Computed values

Al₇Ni₂Nb₂Ta (space group Cm, #8), at p = 16 GPa by PBEsol → cell volume per atom 14 A^3/atom
AlRh₂Ti (space group Fm3̄m, #225) by TM → cell volume per atom 14 A^3/atom
IrLi₂CuH₆ (space group P3̄m1, #164) by SevenNet-0 (machine-learned potential) → cell volume per atom 10 A^3/atom
Al₃Cu₃Ir₂ (space group P3m1, #156), biaxially strained by +1% in the (0001) plane by r²SCAN → cell volume per atom 15 A^3/atom
C₂H₄N₄ (space group Cc, #9) by PBEsol+D3 → cell volume per atom 9 A^3/atom; vs lab value: volume 10.35 Å³/atom (296 K, diffraction)
Ti₅Co₄Nb (space group P4/mmm, #123) by PBEsol → cell volume per atom 13 A^3/atom
Pb2SbTaO6 (space group R-3), at 6 GPa by r²SCAN → cell volume per atom 14 A^3/atom
BiSnCu (space group R3̄m, #166), at p = 6 GPa by PBEsol → cell volume per atom 22 A^3/atom
HgCd₃S₄ (space group Pmm2, #25) by PET-OMat-S (machine-learned potential) → cell volume per atom 26 A^3/atom
RhHf (space group Pmma, #51) by PBEsol → cell volume per atom 17 A^3/atom; vs lab value: RhHf (Pm-3m): volume 16.80 Å³/atom (diffraction)
Sc₂GeTe (space group P3̄m1, #164) by MACE-MPA-0 (machine-learned potential) → cell volume per atom 24 A^3/atom
GaNiPt₄ (space group Cmmm, #65), spin-unpolarized by PBEsol → cell volume per atom 14 A^3/atom
TaTi₂MgO₆ (space group R3, #146), biaxially strained by -0.8% in the (0001) plane by PET-OMat-S (machine-learned potential) → cell volume per atom 11 A^3/atom
Sc₄CSb₂ (space group I4/mmm, #139) by HSEsol → cell volume per atom 20 A^3/atom
PtN₂O₂ (space group R3̄m, #166) by vdW-DF-cx → cell volume per atom 13 A^3/atom
GaCu₂Mn (space group P4/mmm, #123) by MACE-MPA-0 (machine-learned potential) (remark: not the ground state) → cell volume per atom 13 A^3/atom
InBa₃O₄F (space group I4/mcm, #140) by HSE06 → cell volume per atom 18 A^3/atom
HfIn₂Br₂I₄ (space group C2/m, #12), biaxially strained by -3% in the (100) plane by HSE06 → cell volume per atom 39 A^3/atom
Al₃Zr₅ (space group I4/mcm, #140), under uniaxial strain of -2.25% in the [001] direction by MACE-MPA-0 (machine-learned potential) → cell volume per atom 20 A^3/atom
Mo3Te4 (space group R-3), -1% uniaxial strain along [0001] by r²SCAN+D3(BJ)-ATM → cell volume per atom 26 A^3/atom; vs lab value: unstrained Mo3Te4 (R-3): volume 24.94 Å³/atom (293 K, diffraction)
Ni₃Nb₂ (space group I4/mmm, #139) by PET-OMat-S (machine-learned potential) → cell volume per atom 14 A^3/atom
elemental sulfur (space group C2/c, #15), at p = 6 GPa by r²SCAN+D3(BJ) → cell volume per atom 19 A^3/atom; vs lab value: S (C2/c) at ambient pressure: volume 25.31 Å³/atom (163 K, diffraction)
PbSc₄Te₃ (space group Pm3̄m, #221) by LDA → cell volume per atom 24 A^3/atom
Co₅Ti (space group F4̄3m, #216) by PBEsol → cell volume per atom 11 A^3/atom